optB88-vdW run on dyscrasite (Ag3Sb) in Pmm2, -2% uniaxial strain along [001] finished: electronic density of states near the Fermi level (within about 0.2 eV) = 0.317 states/eV per atom, average electron speed at the Fermi level = 8.983 10⁵ m/s, energy difference ΔE with respect to the unstrained lattice = 0.668 meV per atom, uniaxial tensile stress (negative in compression) = -0.601 GPa
DFT (PBE) run on CoAs2 in Pnnm, +1% uniaxial strain along [100] finished: volume = 15.8 A^3/atom; vs measured: unstrained CoAs2 (P21/c): volume = 15.42 Å³/atom (diffraction)
DFT (PBEsol) run on FeB-type TiSi in Pnma, +1.6% uniaxial strain along [001] finished: maximum first-shell Ti–neighbour separation r_max = 2.755 Å, mean strain normal to the load axis = -0.336 %
B3LYP run on CuCNSe in R3m finished: calculated direct band gap = 3.686 eV
r²SCAN+rVV10 run on theta-tantalum nitride in P-6m2 finished: volume = 10.8 A^3/atom; vs measured: volume = 10.78 Å³/atom (diffraction)
DFT (PBE) run on TiSn3O8 in Immm, -3% uniaxial strain along [100] finished: lattice parameter a = 6.164 Å, b-axis length = 6.829 Å, c lattice constant = 6.842 Å, calculated density = 6.135 g/cm3, average nearest-neighbour interatomic distance = 2.013 Å, smallest first-neighbour distance of titanium = 1.960 Å
PET-OMAD-S (machine-learned potential) run on Cd5ZnTe6 in P3m1, +2.25% biaxial strain in the (11-20) plane, other dimensions held finished: energy difference ΔE with respect to the unstrained lattice = 9.555 meV per atom, ⟨σ∥⟩ (tension positive) = 1.948 GPa
rev-vdW-DF2 run on PdNb2S6, 2D slab, +1% biaxial strain in its plane finished: electronic density of states near the Fermi level (within about 0.2 eV) = 0.162 states/eV per atom, energy difference ΔE with respect to the unstrained lattice = 2.265 meV per atom, average in-plane stress (tensile positive) = 1.087 N/m
r2SCAN meta-GGA run on SnGe in F-43m finished: calculated density = 5.521 g/cm3, average nearest-neighbour interatomic distance = 2.654 Å, lattice parameter a = 6.129 Å, smallest separation between any tin atom and another atom = 2.654 Å
DFT (PBEsol) run on rutile GeO2 in P42/mnm finished: calculated direct band gap = 1.561 eV; vs measured: band gap = 4.68 eV (rutile)
DFT (PBE) run on L12 MnNi3 in Pm-3m, -0.5% biaxial strain in the (111) plane (remark: doubtful: it includes the strain energy of another functional's geometry) finished: energy difference ΔE with respect to the unstrained lattice = 6.155 meV per atom
DFT (PBE) run on B1 sodium fluoride finished: calculated density = 2.699 g/cm3, average nearest-neighbour interatomic distance = 2.346 Å, lattice parameter a = 4.693 Å, mean Na-site bond distance (CN = 6) = 2.346 Å; vs measured: density = 2.8 g/cm³ (villiaumite, mineral specific gravity), a = 4.62 Å (298 K, x-ray diffraction)